ReO3-type HfCaF6 was studied in DD-RSH-CAM with spin-orbit coupling, where its computed band gap E_g equals 14.4 eV.

Within DFT-r2SCAN, Heusler GaMnCo2 (Fm-3m) is found to have a formation enthalpy of -0.2 eV atom⁻¹. Measurements on GaMnCo2 (Fm-3m) find a formation enthalpy of -120 kJ/mol (powder, 298 K, high-temperature direct synthesis calorimetry).

Within DFT-PBE, tetragonal BeNbSi (P4/nmm) is found to have a density of 5.47 g/cm^3, an energy relative to competing phases of 90 meV per atom, a cohesive energy E_c of 5.46 eV atom⁻¹ and a density of states at the Fermi energy of 0.47 per eV per atom.

monoclinic LuK3Cl6 (P21/c) was studied in DFT-PBE, where its formation enthalpy equals -2.2 eV atom⁻¹.

Within HSEsol, LiBaSb (I41md) is found to have an atomic volume of 31 Å^3/atom. When LiBaSb (P63/mmc) is measured, the volume is 31.22 Å³/atom (293 K, diffraction).

rhombohedral ZnNb (R-3m) was studied in r2SCAN+rVV10, where its formation enthalpy equals -0.2 eV atom⁻¹.

cubic PdBaP (P213) was studied in DFT-r2SCAN, where its atomic volume equals 24 Å^3/atom.

NdMnO3 (Pnma) was studied in r2SCAN+U fit to orders, mean field, where its T_C^MFA (total-energy mapping) equals 265 K.

rhombohedral NbLuPb2O6 (R3) was studied in r2SCAN+rVV10, where its formation enthalpy equals -2.6 eV atom⁻¹.

Within DFT-r2SCAN, monoclinic NiY2Ge2 (C2/m) (remark: the magnetic order is undecided) is found to have a maximum local moment m_max of 0.17 μB, a saturation magnetic polarisation J_s of 0.07 T and an unsigned degree of spin polarisation at E_F of 44 %.

Within DFT-r2SCAN, tetragonal Pt4RhCe2Si3 (P4/nmm) (remark: the magnetic order is undecided) is found to have a maximum local moment m_max of 0.90 μB, a saturation magnetic polarisation J_s of 0.01 T, an unsigned degree of spin polarisation at E_F of 24 % and an E(lowest non-FM order) − E(FM) of 0.0 meV per magnetic atom.

tetragonal TiMgLi2O4 (P4/nmm) was studied in DFT-HSE06, where its computed band gap E_g equals 3.8 eV.

Within r2SCAN+U+rVV10, KCrCl3 (C2/c) is found to have a maximum local moment m_max of 3.41 μB, a saturation magnetic polarisation J_s of 0.00 T and an E(lowest non-FM order) − E(FM) of -32 meV per magnetic atom.

hexagonal GaCoDy3Se7 (P63) was studied in DFT-r2SCAN, where its density equals 6.95 g/cm^3 and its energy relative to competing phases equals 44 meV per atom.

Within DFT-HSE06, thortveitite (scandium disilicate) is found to have a computed minimum direct band gap of 6.58 eV.

Within DFT-r2SCAN, cubic VRuTe (F-43m) is found to have a density of 8.40 g/cm^3, a cohesive energy E_c of 4.61 eV atom⁻¹ and a density of states at the Fermi energy of 0.593 per eV per atom.

rhombohedral RhFeO3 (R3c) was studied in r2SCAN with spin-orbit coupling in second variation, where its orbital contribution μ_L to the moment of the most magnetic atom in r²SCAN equals 0.019 μB.

orthorhombic MnNa2Cl4 (Pbam) (double counting: following, kelvin: 600) was studied in PBEsol+DMFT at 600 K, paramagnetic, where its DMFT band gap in the paramagnetic phase equals 5.0 eV, its largest long-lived local moment along one axis in paramagnetic DMFT equals 4.9 μB and its largest DMFT instantaneous local moment m_inst along the spin quantisation axis equals 4.89 μB.

tetragonal FeMnCs2O4 (I-4) was studied in r2SCAN+U, where its density equals 5.06 g/cm^3 and its energy relative to competing phases equals 76 meV per atom.

rhombohedral LaCs2IO6 (R-3m) was studied in r2SCAN+rVV10, where its atomic volume equals 18 Å^3/atom.

Within DD-r2SCANH with spin-orbit coupling, tetragonal GaSbO4 (gallium antimonate) (I41md) is found to have a smallest vertical gap relative to the band gap E_g, both from DD-r2SCANH of 0.00 eV.

orthorhombic AgPt2Si (Cmcm) was studied in DFT-r2SCAN, where its magnetic moment per atom equals 0.0 Bohr magnetons per atom.

tetragonal ZrCaLi2F8 (I-4) was studied in DFT-HSE06, where its computed minimum direct band gap equals 8.65 eV, its density equals 3.57 g/cm^3 and its energy relative to competing phases equals -13 meV per atom.

TcBr3 (R-3) was studied in r2SCAN+rVV10, where its magnetic moment per atom equals 0.5 Bohr magnetons per atom.